DFT results

Task: estimate the LDA result for elpasolite Cs₂LiYCl₆.
Answer: lowest zone-centre optic mode frequency (negative when imaginary) 47.29 cm-1 and average ε_∞ 3.245

Q: What does PBEsol give for Al2 Mg1 O6 Zr1 [Imm2]?
A: The lowest zone-centre optic mode frequency (negative when imaginary) is -108.8 cm-1.

Task: estimate the SevenNet-l3i5+D3(BJ) (machine-learned potential) result for Ca1 O6 Sr1 Zr2 [P4/mmm].
Answer: lowest zone-centre optic mode frequency (negative when imaginary) -200.7 cm-1

Q: What does SevenNet-l3i5+D3(BJ) (machine-learned potential) give for InGaTe2 [R3m]?
A: The lowest zone-centre optic mode frequency (negative when imaginary) is 30.71 cm-1.

Q: What does PBE give for tetragonal perovskite PbTiO₃?
A: The lowest zone-centre optic mode frequency (negative when imaginary) is 94.90 cm-1, the average ε_∞ is 6.148 and the direction-averaged n(0) is 2.479.
In experiments on PbTiO3 (P4mm), the electronic permittivity is 7 (300 K) and the refractive index is 2.668 (ceramic, at 633 nm, 300 K, ellipsometry).

Q: What does optB88-vdW give for Al1 In1 N3 Y1 [P3m1]?
A: The lowest zone-centre optic mode frequency (negative when imaginary) is 100.7 cm-1.

Q: What does PET-OMAD-S (machine-learned potential) give for Bi1 Li6 P1 [P-6m2] (+1.5% biaxial strain in the (0001) plane)?
A: The lowest zone-centre optic mode frequency (negative when imaginary) is 74.87 cm-1.

Q: What does PBE give for rutile MgF₂ [P4₂/mnm]?
A: The lowest zone-centre optic mode frequency (negative when imaginary) is 91.36 cm-1.

Task: estimate the MACE-MPA-0 (machine-learned potential) result for Al2 Cu1 Ir1 Pt2 [P-4m2].
Answer: lowest zone-centre optic mode frequency (negative when imaginary) -83.05 cm-1

Task: estimate the PBE result for elpasolite Cs2LiLaCl6 [Fm-3m] (at 2 GPa).
Answer: lowest zone-centre optic mode frequency (negative when imaginary) 19.36 cm-1 and average ε_∞ 3.006

Q: What does rev-vdW-DF2 give for 1T-TiTe₂?
A: The lowest zone-centre optic mode frequency (negative when imaginary) is 99.04 cm-1.

Q: What does PET-OMat-S (machine-learned potential) give for In2AlN2As [P3m1]?
A: The lowest zone-centre optic mode frequency (negative when imaginary) is 31.91 cm-1.

Task: estimate the MACE-MPA-0 (machine-learned potential) result for Y2TiO5 [Cmcm].
Answer: lowest zone-centre optic mode frequency (negative when imaginary) -164.2 cm-1

Task: estimate the SevenNet-l3i5 (machine-learned potential) result for rock-salt SnSb [Fm-3m] (+1.6% biaxial strain in the (001) plane).
Answer: lowest zone-centre optic mode frequency (negative when imaginary) -63.60 cm-1

Task: estimate the PBE result for ordered Ta₀.₅Nb₀.₅Te₄ [P422].
Answer: lowest zone-centre optic mode frequency (negative when imaginary) 58.53 cm-1

Task: estimate the MACE-MPA-0 (machine-learned potential) result for B1 Ga5 N3 P3 [Cm].
Answer: lowest zone-centre optic mode frequency (negative when imaginary) -377.0 cm-1

Task: estimate the optB88-vdW result for GeSi3 [P-6m2].
Answer: lowest zone-centre optic mode frequency (negative when imaginary) 67.23 cm-1

Task: estimate the r2SCAN result for C1 F1 K1 O3 Sr1 [P-6m2] (+1.5% uniaxial strain along [0001]).
Answer: lowest zone-centre optic mode frequency (negative when imaginary) 73.97 cm-1, average ε_∞ 2.239, direction-averaged n(0) 1.496 and birefringence (n_e − n_o) -0.109
Experimentally, unstrained C1 F1 K1 O3 Sr1 (P-6m2) has a size of the birefringence of 0.1049 (at 1064 nm, refractive indices measured at five wavelengths).

Task: estimate the GFN1-xTB (tight binding) result for InGaP2 [P3m1] (+2.4% biaxial strain in the (0001) plane, other dimensions held).
Answer: lowest zone-centre optic mode frequency (negative when imaginary) 58.68 cm-1

Q: What does PET-OMat-S+D3(BJ) (machine-learned potential) give for Cr2 K3 O8 Rb1 [P-3m1]?
A: The lowest zone-centre optic mode frequency (negative when imaginary) is -58.96 cm-1.

Task: estimate the SevenNet-0 (machine-learned potential) result for ordered Cs₀.₅Na₀.₅F [R-3m].
Answer: lowest zone-centre optic mode frequency (negative when imaginary) 62.64 cm-1

Task: estimate the PET-OMAD-S (machine-learned potential) result for As1 Bi1 Nb1 Ta1 [Imm2].
Answer: lowest zone-centre optic mode frequency (negative when imaginary) 96.15 cm-1

Task: estimate the GFN1-xTB (tight binding) result for ordered Ga₀.₇₅Al₀.₂₅As [Amm2] (at 6 GPa).
Answer: lowest zone-centre optic mode frequency (negative when imaginary) 27.70 cm-1

Q: What does PBEsol give for Ge5 Si1 [Imm2]?
A: The lowest zone-centre optic mode frequency (negative when imaginary) is 74.88 cm-1.

Task: estimate the PBE result for half-Heusler PdMnSb [F-43m].
Answer: lowest zone-centre optic mode frequency (negative when imaginary) 147.5 cm-1

Q: What does PBEsol give for ordered Ge₀.₃₇₅Si₀.₆₂₅ [Pmm2] (+3% biaxial strain in the (001) plane, other dimensions held)?
A: The lowest zone-centre optic mode frequency (negative when imaginary) is 81.70 cm-1.

Task: estimate the PET-OMat-S+D3(BJ) (machine-learned potential) result for InGa3TeSe3 [P3m1] (+3% uniaxial strain along [11-20]).
Answer: lowest zone-centre optic mode frequency (negative when imaginary) 15.21 cm-1

Q: What does GFN1-xTB (tight binding) give for ordered CuCl₀.₅Br₀.₅ [P3m1]?
A: The lowest zone-centre optic mode frequency (negative when imaginary) is 22.09 cm-1.

Task: estimate the GFN1-xTB (tight binding) result for Ge11 Si1 [P3m1].
Answer: lowest zone-centre optic mode frequency (negative when imaginary) 33.55 cm-1

Task: estimate the SevenNet-l3i5 (machine-learned potential) result for Ir2 O6 Pb1 Sr1 [P-6m2].
Answer: lowest zone-centre optic mode frequency (negative when imaginary) -132.6 cm-1

Task: estimate the MACE-MPA-0 (machine-learned potential) result for ScBi2GaO6 [R-3].
Answer: lowest zone-centre optic mode frequency (negative when imaginary) 85.81 cm-1

Q: What does LDA give for a sheet of ZrTiSe4?
A: The lowest zone-centre optic mode frequency (negative when imaginary) is 50.98 cm-1.